Calculated properties

Q: What does r2SCAN give for the (11-20) surface of NbAu2 (P6/mmm) (9.2 Å film)?
A: The calculated band gap is 0.00 eV.

Task: estimate the r2SCAN result for Sr₃PbZr₄Se₁₂ (Pm).
Answer: volume 26.4 Å³ per atom

Task: estimate the PBEsol result for the (100) Au₈InSn₂ surface (C2/m) (14.7 Å film).
Answer: work function 4.52 eV

Q: What does PBEsol give for the (112̄0) Ga₃Al₂N₂As₃ surface (R3m) (7.3 Å film)?
A: The electron affinity is 4.00 eV.

Task: estimate the r²SCAN+SOC result for a neutral Zn vacancy in YSc2Zn (P4mm) (32-atom cell).
Answer: density of states within about 0.4 eV of the Fermi level 1.341 states/eV per atom

Q: What does SevenNet-l3i5 (machine-learned potential) give for the point defect Ag_Ni in AuNiBi (F4̄3m) (1 in 8)?
A: The substitution energy is 0.27 eV.

Q: What does HSE03 give for the point defect Nb_Zr (4-fold site) in Zr₃Ge₂ (P4/mbm) (1 in 18)?
A: The density of states within about 0.4 eV of the Fermi level is 0.593 states/eV per atom.

Task: estimate the PBEsol result for the point defect Zn_In in Ag₅In₂Sn (Pmmm) (12.5% Zn).
Answer: density of states within about 0.4 eV of the Fermi level 0.305 states/eV per atom

Q: What does PBEsol+D3(BJ) give for the (010) surface of Mg2GeSiO6 (P21/c) (10.1 Å film)?
A: The calculated smallest direct gap is 2.896 eV.

Task: estimate the r2SCAN result for a neutral Sn vacancy in ZnSnSiO5 (Amm2) (48-atom cell, from the pure elements) (remark: doubtful: it includes the strain energy of another functional's geometry).
Answer: defect formation energy 9.39 eV

Task: estimate the PBEsol result for the neutral point defect Co_Ta (next to 12 Co, 3 Ta and 1 Ti) in TiTa₃Co₇Cu (P3m1) (36-atom cell, from the pure elements).
Answer: defect formation energy 0.65 eV

Q: What does PBEsol+D3(BJ) give for Sn₂Si₃GeSe₁₂ (P1) (remark: doubtful: it includes the strain energy of another functional's geometry)?
A: The energy of formation is -0.21 eV per atom.

Q: What does r2SCAN give for the (101̄0) Ti₇Ni₃ surface (P6₃mc) (13.5 Å film)?
A: The mean distance to the nearest neighbour is 2.414 Å, the distance between the film's outermost nuclei is 12.65 Å and the shortest distance between two atoms is 2.313 Å.

Task: estimate the r2SCAN result for the (100) PtNi₃Al₄ surface (I4/mmm) (10.3 Å film).
Answer: surface energy 1.60 J/m²

Task: estimate the r²SCAN-L result for Ca5Pd2 (C2/c) (remark: doubtful: it includes the strain energy of another functional's geometry).
Answer: energy of formation -0.48 eV per atom

Task: estimate the PBEsol result for the (100) RuCo₂Ni₂ surface (C2/m) (3.6 Å film).
Answer: density of states within about 0.2 eV of the Fermi level 1.508 states/eV per atom, spin polarisation near the Fermi level -51.32 % and largest spin moment on one atom 1.700 μB

Q: What does HSE06 give for the point defect I_Te (site 2 of 3) in ordered Hg₀.₆Zn₀.₄Te (F222) (1 in 15)?
A: The calculated widest gap near the Fermi level is 0.609 eV and the calculated gap between filled and empty levels is 0.000 eV.

Q: What does HSE06 give for a neutral C vacancy (next to 3 Hf and 3 Mo) in Hf4MoC3N2 (R-3m) (30-atom cell, from the pure elements) (remark: doubtful: it includes the strain energy of another functional's geometry)?
A: The defect formation energy is 0.50 eV.

Q: What does r²SCAN+D4+SOC give for a sheet of InTe (R-3m) (3 layers)?
A: The calculated smallest direct gap is 1.026 eV.
Experiment gives InTe (P63/mmc) a band gap of 1.8 eV (film, 2 layers, scanning tunnelling spectroscopy).

Q: What does r²SCAN+D3(BJ) give for the (100) Y₄Ga₂O surface (I4/mmm) (4.5 Å film) (remark: doubtful: the cells may differ in a second way, such as a distortion that only some of them made, so their differences needn't come from the stated change)?
A: The surface energy is 1.21 J/m².

Task: estimate the r²SCAN+SOC result for the (001) LaPtGe₂ surface (Cmcm) (4.4 Å film).
Answer: density of states within about 0.2 eV of the Fermi level 0.816 states/eV per atom

Task: estimate the GW (G0W0@HSE06) result for a 2D form of SbSeCl (P6₃mc) (2 layers).
Answer: calculated smallest direct gap 2.039 eV

Q: What does PBEsol give for the point defect S_O in Ba₂ScZrO₆ (Fm3̄m) (1 in 18)?
A: The density of states within about 0.4 eV of the Fermi level is 0.646 states/eV per atom.

Q: What does PBEsol give for AlB5N6 (C2)?
A: The energy of formation is -1.19 eV per atom.